DFT results

MgTa2O6 in P4_2/mnm, P = 16 GPa by GGA-PBEsol → V/N 10.6 Å³ per atom; vs experiment: MgTa2O6 (P42/mnm) at ambient pressure: volume = 11.38 Å³/atom (diffraction)
WMoTa2S8 in P3m1, P = 2 GPa by PBE+D3(BJ) → relative volume variation -3.346 %
beta-GaSe, P = 0.5 GPa by PBE+D3(BJ) → minimum optical phonon frequency ω_min at the Γ point (imaginary modes negative) 23.42 cm^-1
Na2PdAs2 in Cmcm by PET-OMat-S (machine-learned potential) → Voigt–Reuss–Hill shear modulus 10.06 GPa, Hill Young's modulus EH 26.58 GPa, VRH Poisson's ratio 0.321, aggregate compressional wave velocity VP 2.978 km s⁻¹, transverse elastic wave velocity in the polycrystal 1.529 km s⁻¹, θD from elastic constants 178.4 K
BaSrMg4Bi4 in P-3m1 by MACE-MPA-0+D3(BJ) (machine-learned potential) → V/N 32.1 Å³ per atom
Si2C3 in I-4m2 by r²SCAN → V/N 9.4 Å³ per atom
MoCrSb4 in P2/m, -0.5% equibiaxial strain in (001) by PET-OMat-S (machine-learned potential) → V/N 23.2 Å³ per atom
Zn2BNbAs4 in I-4 by PET-MAD-S 1.6 (machine-learned potential) → V/N 20.7 Å³ per atom
GeSi11 in Cm by GLLB-SC (remark: doubtful) → electron band mass 0.28 m0
Pb3STe2 in I4/mmm by PBE0 → calculated minimum direct band gap 1.365 eV
Al2NP in P3m1 by RPBE+D3 → V/N 15.2 Å³ per atom
K2CdZnSb2 in P-6m2 by GGA-PBEsol → volumetric mass density 4.280 g/cm³, average nearest-neighbor distance 3.029 angstrom, lattice parameter a 4.660 angstrom, cell length c 10.31 angstrom, mean bond length between the Sb site and its 3 nearest neighbours 2.690 angstrom
PbO, two-dimensional structure by GGA-PBEsol → electron band mass 0.39 m0
CaH4ZnO4, two-dimensional structure by rev-vdW-DF2 → electron affinity 1.01 eV
IrAl2 in P4/mmm, +3% biaxial strain in the (001) plane by GGA-PBE → V/N 18.1 Å³ per atom
FePSe3 in R-3, -2.4% equibiaxial strain in (0001) by PBE+D3(BJ) (remark: doubtful) → V/N 18.5 Å³ per atom; vs experiment: unstrained FePSe3 (R3): volume = 22.43 Å³/atom (diffraction)